{"compound": "tetragonal MoMnGa", "space_group": "I4mm", "method": "r2SCAN + spin-orbit coupling", "local orbital moment on Mo for spin quantisation along the c axis [μ_B]": 0.013, "local orbital moment on Mn for spin quantisation along the c axis [μ_B]": 0.021, "local orbital moment on Ga for spin quantisation along the c axis [μ_B]": -0.002, "μ_orb of Mo (spins ∥ a) [μ_B]": 0.006, "μ_orb of Mn (spins ∥ a) [μ_B]": 0.021, "μ_orb of Ga (spins ∥ a) [μ_B]": -0.001}
{"compound": "triclinic K5Na3Mo4O16", "space_group": "P1", "system": "potassium antisite on the sodium site, 1a site, fractional coordinates 0.34, 0.67, 0.68, growth limit where the defect forms most readily", "method": "r2SCAN with HSE06 band edges", "E_form at the VBM (q = +1) [eV]": -1.13, "E_form at the VBM (q = 0) [eV]": 0.00}
{"compound": "Amm2 BaTiO3(100) on Pm-3m CsPbCl3(100)", "method": "r2SCAN+rVV10 with HSE06 band edges", "remark": "this method missed its lab check", "band offset CBM(BaTiO3) − CBM(CsPbCl3) [eV]": -0.57}
{"compound": "tetragonal BaCuSF", "space_group": "P4/nmm", "system": "using the r²SCAN-relaxed structure", "method": "G0W0 and the Bethe-Salpeter equation, for the lowest exciton, which may be dark or indirect", "calculated optical band gap energy [eV]": 2.90, "experiment": "band gap = 3.2 eV (optical measurement)"}
{"compound": "tetragonal Co3Pd", "space_group": "I4/mmm", "method": "r2SCAN + spin-orbit coupling", "local orbital moment on Pd for spin quantisation along the c axis [μ_B]": 0.022, "μ_orb of Pd (spins ∥ a) [μ_B]": 0.025}
{"compound": "rhombohedral HgGa4Sb4Te", "space_group": "R3m", "system": "fluorine-on-tellurium substitution", "method": "HSE06", "(1+/1-) defect level above the top of the valence band [eV]": 0.45, "(1+/1-) defect level below the bottom of the conduction band [eV]": 0.12}
{"compound": "CaYMo2O8", "space_group": "I-4", "system": "at 600 K", "method": "r2SCAN+U", "phonon thermal conductivity along the a axis [W m-1 K-1]": 2.1, "phonon thermal conductivity along b [W m-1 K-1]": 2.1, "c-axis lattice thermal conductivity [W m-1 K-1]": 1.5}
{"compound": "orthorhombic Ba6Mg7F26", "space_group": "Immm", "system": "p-type conduction", "method": "HSE06 + spin-orbit coupling", "remark": "The holes are so heavy that they may hop rather than move in bands, which the calculation assumes", "maximum PF/τ at 300 K [×10¹⁰ W/(m K² s)]": 4.3, "maximum PF/τ at 600 K [×10¹⁰ W/(m K² s)]": 3.9, "maximum PF/τ at 900 K [×10¹⁰ W/(m K² s)]": 4.4}